Simulation summary

Q: What does DFT (LDA) give for tetragonal Cr<sub>2</sub>As in No. 129 (-1% isotropic strain within the (001) plane)?
A: The a is 3.424 Å, the length of lattice vector c is 6.230 Å, the density is 8.136 g cm⁻³, the average nearest-neighbor distance is 2.400 Å, the minimum distance from Cr to its nearest neighbors is 2.389 Å and the maximum first-shell Cr–neighbour separation r<sub>max</sub> is 2.666 Å.
Experiment gives unstrained Cr2As (P4/nmm) a density of 7.04 g/cm³. Experiment gives unstrained Cr2As (tetragonal, P4/nmm) a = 3.62, c = 6.353 Å.

Task: estimate the DFT-PBE result for orthorhombic RbO in No. 71 (remark: without LO-TO splitting).
Answer: maximum zone-center phonon frequency (no LO-TO splitting) 790 1/cm
Experiment gives it a highest zone-centre phonon of 782 cm⁻¹ (powder, Raman).

Q: What does DFT-PBE give for a freestanding sheet of ordered MoS<sub>1.5</sub>Te<sub>0.5</sub> (biaxial strain ε<sub>∥</sub> = -3%)?
A: The ionization energy is 5.0 eV.

Q: What does SevenNet-l3i5+D3(BJ) (machine-learned potential) give for As2Te2Se in R3m?
A: The lowest optical-branch frequency at the BZ center (negative for an imaginary mode) is -43.49 1/cm.

Task: estimate the MACE-MPA-0 (machine-learned potential) result for GePb7C7Sn in P3m1.
Answer: lowest optical-branch frequency at the BZ center (negative for an imaginary mode) 13.34 1/cm

Task: estimate the PBE+SOC result for AgI in F-43m (started as I-4m2).
Answer: atomic volume 37 Å3/atom
In experiments on AgI (F-43m), the volume is 34.31 Å³/atom (diffraction).

Task: estimate the MACE-MPA-0 (machine-learned potential) result for monoclinic Y<sub>3</sub>AlO<sub>6</sub> in No. 8.
Answer: bulk modulus 72 GPa

Task: estimate the SevenNet-l3i5 (machine-learned potential) result for rhombohedral CuInC<sub>2</sub>O<sub>6</sub> in No. 148 (+0.75% isotropic strain within the (0001) plane).
Answer: strain energy E<sub>s</sub> 0.742 meV atom⁻¹ and average in-plane stress (tensile positive) 1.471 GPa

Task: estimate the PBE+D3(BJ) result for monoclinic SnTiI<sub>8</sub> in No. 3.
Answer: density 5.143 g cm⁻³, average nearest-neighbor distance 2.739 Å, a 6.905 Å, cell parameter along the b axis 8.246 Å, length of lattice vector c 7.013 Å and angle between the a and c axes of the conventional cell 107.2 degrees

Q: What does HSE06@PBE give for SiCN2H5BrCl2 in Pmm2 (at 1 GPa)?
A: The computed band gap E<sub>g</sub> is 1.7 eV.

Q: What does PBE+D3(BJ) give for monoclinic TaPt<sub>3</sub>S<sub>2</sub>Se<sub>6</sub> in No. 6?
A: The enthalpy of formation is -0.5 eV atom⁻¹.

Task: estimate the rev-vdW-DF2 result for tetragonal LaIrP in No. 109 (remark: without LO-TO splitting).
Answer: maximum zone-center phonon frequency (no LO-TO splitting) 325 1/cm

Q: What does DFT-PBEsol give for tetragonal Sr<sub>3</sub>SnTi<sub>2</sub>O<sub>9</sub> in No. 123?
A: The m<sub>e</sub>* is 0.59 m₀.

Q: What does DFT-PBEsol give for monoclinic CuInW<sub>2</sub>O<sub>8</sub> in No. 15 (-0.5% isotropic strain within the (001) plane)?
A: The computed band gap E<sub>g</sub> is 0.7 eV.

Q: What does DFT-PBEsol give for a sheet of Ge2SSe?
A: The ionization energy is 4.4 eV.

Task: estimate the Stillinger-Weber (force field) result for CdHgZn2S4 in P3m1 (-2% biaxial strain in the (0001) plane).
Answer: atomic volume 22 Å3/atom